DFT results

formula  symmetry  case  functional  remark  result  experiment
ordered Hf3.5Zr0.5CN  C2, monoclinic  -  MACE-MPA-0 (machine-learned potential)  -  B_0 165 GPa  -
Li2CuSn2  -  slab cut parallel to the (001) plane, about 10 Å thick, with In for the outermost Li  DFT-HSE06  doubtful  density of states within about 0.2 eV of the Fermi energy 0.373 states/eV per atom  -
Mo3VS6Se2  Imm2, orthorhombic  Te_Se, 1 in 4  r²SCAN-L  doubtful: it includes the strain energy of another functional's geometry  substitution energy 0.76 eV  -
α-MoB2  -  Zn_Mo, 1 in 8  r²SCAN+SOC  -  substitution energy 1.57 eV  -
In3PAs2  Pm, monoclinic  Zn_In (site 4 of 6), 1 in 12  DFT-HSE06  -  calculated width of the largest electronic gap close to E_F 0.705 eV; calculated HOMO-LUMO gap 0.000 eV  undoped In3PAs2 (alloy, F-43m): band gap = 0.7 eV (0 K, transmission edge and photoluminescence)
MoRu2Al (110)  P4/mmm, tetragonal  8.4 Å film  r²SCAN+SOC  -  work function Φ 4.80 eV  -
CuPd4O8  R3m  -  WC  -  density of states within about 0.4 eV of the Fermi energy 0.514 states/eV per atom; highest spin moment of any atom 0.000 μ_B  -
TiNiAg  I4mm  (110) surface, 6.7 Å film  DFT-HSE06  -  density of states within about 0.2 eV of the Fermi energy 0.519 states/eV per atom  -
LaNiSiN  P4/nmm, tetragonal  O_N, 1 in 8  SCAN+rVV10  -  density of states within about 0.4 eV of the Fermi energy 0.436 states/eV per atom  -
L12-ordered CoPt3  -  Al_Co, 1 in 8  BEEF-vdW  -  density of states within about 0.4 eV of the Fermi energy 1.193 states/eV per atom; degree of spin polarisation around E_F -40.08 %; total magnetization of the cell 19.43 μ_B; highest spin moment of any atom 1.932 μ_B  -
Au5Cu6Zn (001)  Immm, orthorhombic  17.7 Å film  DFT-r2SCAN  -  specific surface energy 1.24 J/m2  -
ordered Cd0.125Hg0.25Zn0.625S  P3m1, trigonal  -  rVV10  -  calculated width of the largest electronic gap close to E_F 0.317 eV; calculated HOMO-LUMO gap 0.317 eV  -
ordered GaAs0.125Sb0.875  Amm2, orthorhombic  neutral As_Sb (site 3 of 4), 32-atom cell, from the pure elements  DFT-r2SCAN  -  E_f -0.29 eV  -
Ca2RhPt3  R-3m, rhombohedral  neutral Vac_Ca, 24-atom cell, from the pure elements  PET-MAD-S 1.6 (machine-learned potential)  -  E_f 3.27 eV  -
LaAu6  C2/c, monoclinic  -  DFT-PBEsol  without LO-TO splitting  highest optical phonon frequency at Γ 176 cm-1  -
ordered InAs0.8Sb0.2  Cm, monoclinic  neutral In_i, 30-atom cell, from the pure elements  rev-vdW-DF2  doubtful: it includes the strain energy of another functional's geometry  E_f 2.15 eV  -